Calculated properties

Within r2SCAN+rVV10, a film with its surfaces parallel to the (100) planes of TiO2 (titanium(IV) oxide) (about 9 Å thick, with S for the outermost O) is found to have an electron affinity of 6.2 eV.
Within r2SCAN+D3(BJ), substitutional vanadium on the tungsten site in NbWSe4 (niobium tungsten selenide) in P-6m2 (1 in 4) (remark: doubtful) is found to have a mean density of states in a window of roughly ±0.4 eV centred on E_F of 0.499 states/eV per atom.
InGaAlSb3 in Cm was studied in MACE-MPA-0 (machine-learned potential), where its volume equals 32 Å3/atom.
Substitutional aluminum on the silicon site in EuGe2-type calcium disilicide in P-3m1 (1 in 18) was studied in revPBE+D3(BJ), where its mean density of states in a window of roughly ±0.4 eV centred on E_F equals 0.197 states/eV per atom.
A (001)-oriented surface of CoNiSi2 (cobalt nickel silicide) in P21 (13.3 Å film) was studied in PBEsol, where its nearest-neighbor distance averaged over all atoms equals 2.303 angstrom, its distance between the top and bottom atomic planes of the slab equals 11.87 angstrom and its minimum atomic pair distance r_min equals 2.266 angstrom.
A neutral Ga-on-In antisite in InGaS3 in R32 (30-atom cell) was studied in HSE06@PBE (remark: doubtful), where its computed energy separation between the highest filled and lowest empty states equals 0.916 eV.
Within PBE, neutral interstitial aluminum in AlAsInSb in Pmm2 (32-atom cell) is found to have a computed energy separation between the highest filled and lowest empty states of 0.000 eV.
A (10-10)-oriented surface of Sc2InN3 (scandium indium nitride) in P-3m1 (11.2 Å film) was studied in rev-vdW-DF2, where its IP equals 3.9 eV.
A neutral nitrogen vacancy defect in Al2NP in R3m (28-atom cell) was studied in r²SCAN (remark: doubtful: the moment doesn't fit the electron count, so bands are partly filled on this k-mesh), where its computed energy separation between the highest filled and lowest empty states equals 0.000 eV.
Within PBEsol, TaNbSb2 in Imm2 is found to have a volume of 21 Å3/atom.
Within PBEsol, substitutional gallium on the silicon site (site 6 of 9) in ordered Ge0.1Si0.9 in Cm (1 in 27) (remark: doubtful: it includes the strain energy of another functional's geometry) is found to have an energy of substitution of 0.7 eV.
A (10-10)-oriented surface of As2S6TiTl2 in P-3 (5.7 Å film) was studied in PBE, where its nearest-neighbor distance averaged over all atoms equals 2.440 angstrom, its distance between the top and bottom atomic planes of the slab equals 4.712 angstrom and its minimum atomic pair distance r_min equals 2.271 angstrom.
Within HSE06@PBE, a (001)-oriented surface of β-AlGaO3 (11.0 Å film) is found to have a computed E_gap of 3.4 eV. Experiment gives AlGaO3 (alloy, R-3c) a band gap of 6.45 eV (film, XPS energy-loss onset).
Within PBE, Ge2PdPt3Si2 in Pm is found to have a mean density of states in a window of roughly ±0.4 eV centred on E_F of 0.269 states/eV per atom.
Within PBE, the (010) surface of Ta2W3 in Fmmm (9.1 Å film) is found to have a mean density of states in a window of roughly ±0.2 eV centred on E_F of 0.708 states/eV per atom.
Within PBEsol, Al5In3O12 in P1 (remark: doubtful) is found to have a reciprocal of the direction-averaged inverse hole effective mass of 4.180 m₀.
Substitutional antimony on the arsenic site in CuAu-ordered GaP0.5As0.5 (1 in 8) was studied in HSE06@PBE, where its computed largest E_g near the Fermi energy equals 1.613 eV and its computed energy separation between the highest filled and lowest empty states equals 1.613 eV. Experiment gives undoped GaP0.5As0.5 (alloy, F-43m) a band gap of 2.0 eV (300 K).
Within PW91, ScCoTe (scandium cobalt telluride) in F-43m is found to have a computed E_gap of 1.0 eV.
A neutral vanadium vacancy defect in VOCl (vanadium oxymonochloride) in Pmmn (under +1.5% of biaxial strain in the (001) plane, 24-atom cell) was studied in LDA+U, where its net magnetic moment of the simulation cell (spin only) equals 11 μ_B and its largest atomic spin magnetic moment equals 1.716 μ_B.
Within SevenNet-0 (machine-learned potential), a (100)-oriented surface of Sr2ZrTiO6 (strontium zirconium titanium oxide) in I4/m (8.4 Å film) is found to have a surface energy σ of 0.9 J/m2.
Within LDA, a neutral fluorine interstitial defect in trigonal tellurium (27-atom cell) is found to have a computed energy separation between the highest filled and lowest empty states of 0.000 eV.
ZnSiO3 (zinc metasilicate) in C2/m was studied in PBEsol, where its a-axis lattice constant equals 12.20 angstrom, its length of lattice vector b equals 2.822 angstrom, its length of lattice vector c equals 5.727 angstrom, its mass density equals 4.945 g/cc, its nearest-neighbor distance averaged over all atoms equals 1.766 angstrom and its conventional unit-cell parameter β equals 105.4 degrees. Experimentally, ZnSiO3 (ilmenite, R-3) has a density of 5.253 g/cm³ (X-ray density, powder X-ray diffraction).
ordered Hf0.5Ti0.5Si in Pmn21 was studied in r²SCAN (remark: doubtful: it includes the strain energy of another functional's geometry), where its ΔH_f equals -0.8 eV per atom.
A (11-20)-oriented surface of Sr-Ag-Au-Bi compound Sr2AgAuBi2 in P-6m2 (4.9 Å film) was studied in PBE+D4, where its computed E_gap equals 0.6 eV.
Within PBE+D3(BJ), a sheet of BiSbTe3 in Cm (1 layer) is found to have an IP of 5.1 eV.
Within Tersoff (force field), SiGe in Iba2 is found to have a volume of 20 Å3/atom.
Within HSE06@PBE, the (010) surface of MgCd3S2Se2 in Cm (4.2 Å film) is found to have an electron affinity of 3.5 eV.
B2 RuTi was studied in PBEsol, where its mean density of states in a window of roughly ±0.4 eV centred on E_F equals 0.292 states/eV per atom, its isotropically averaged Drude plasma energy equals 4.985 eV and its direction-averaged ρλ equals 14.45 10⁻¹⁶ Ω m².
Within PBEsol, a neutral tellurium-on-selenium antisite (3-fold site) in a sheet of Sb3ScSe2Te4 (20-atom cell) (remark: doubtful) is found to have an electron affinity of 4.1 eV.
Within LDA, a neutral selenium-on-tellurium antisite in PtSeTe in P-3m1 (24-atom cell) is found to have a mean density of states in a window of roughly ±0.4 eV centred on E_F of 0.372 states/eV per atom.
Within HSE06@PBE, zinc blende ZnS is found to have a computed E_gap of 3.4 eV. When ZnS (F-43m) is measured, the band gap is 3.6 eV (sphalerite).
Within PBE, a (110)-oriented surface of ordered Mg0.5Zn0.5Se in P4/mmm (13.6 Å film) is found to have a surface energy σ of 0.2 J/m2.